crystal	space group	system	method	remark	ionization potential [eV]	expt.
Bi2Te2S	R-3m, rhombohedral	sheet, 1L	PBEsol+D3(BJ)	-	5.47	-
MgSiO3(001) slab	C2/m, monoclinic	22.1 Å slab	DFT-PBEsol	-	6.08	-
MgCl2	Pmma	sheet, 2 layers	TPSS	-	7.65	-
2H-WS2	P63/mmc	sheet, 1 layer	DFT-PBEsol	-	5.77	WS2 (R3m): ionisation energy = 5.74 eV (film, 1 layer)
SiGe2N4(010) slab	P21/m, monoclinic	7.6 Å slab	WC	-	5.82	-
GeBiSbSe4	-	sheet	LAK	doubtful	5.79	-
BaSnS2	-	(010) film, t ≈ 12 Å, outermost Ba atoms replaced with Pb	DFT-PBEsol	-	4.95	-
GeSiO4	P21/c	(010) surface, 8.7 Å film	PW91	-	8.37	-
GeSb2Se2Te2	R3m, rhombohedral	sheet, 1L	DFT (LDA)	doubtful	5.20	-
TiSiN2O(010) slab	Cc, monoclinic	11.6 Å slab	DFT-PBEsol	-	5.22	-
Mg3SSe2(11-20) slab	P3m1, trigonal	8.3 Å slab	DFT (LDA)	-	6.40	-
beta-Ga2O3	C2/m	(100) surface, 11.9 Å film	DFT-PBE	-	7.02	-
wurtzite AlN(11-20) slab	P63mc, hexagonal	9.3 Å slab	DFT-PBEsol	-	5.91	AlN (P63mc): ionisation energy = 9.5 eV (air-exposed epitaxial film, unchanged after sputter and anneal, synchrotron ARUPS)
B1 CsI(001) slab	-	11.5 Å slab	DFT-PBE	-	5.42	CsI (Pm-3m): ionisation energy = 6.4 eV (photoemission threshold)
K2Au2GeSe4	Fddd	(001) surface, 11.8 Å film	HSE06@PBE	-	5.55	-
GaNbO4	C2/m	(100) surface, 11.9 Å film	DFT-r2SCAN	-	8.03	-
α-CsCl	Pm-3m	(110) surface, 14.1 Å film	RPBE	-	5.21	CsCl (Pm-3m): ionisation energy = 7.71 eV (photoelectric threshold)
ScAgP2S6	P-31c, trigonal	sheet, 1L	r²SCAN+D3(BJ)	-	6.36	-
ordered NbWTe1.5Se2.5	-	sheet	DFT-PBE	doubtful	5.18	-
In2GaAs3(100) slab	Imm2, orthorhombic	6.4 Å slab	DFT-PBEsol	-	4.92	-
ordered Sn0.25Ge0.75S0.375Se0.625	Pm, monoclinic	sheet, 2 layers thick	DFT (LDA)	doubtful: the reference from which the result counts may be unsound	4.67	-
In2AlAs2Sb(010) slab	Imm2, orthorhombic	8.7 Å slab	DFT (LDA)	-	4.87	-
ordered Si0.5Sn0.5(100) slab	Imm2, orthorhombic	8.4 Å film with H-terminated surfaces	SCAN	-	4.70	-
beta-Si3N4(0001) slab	-	5.8 Å slab	AM05	-	6.04	-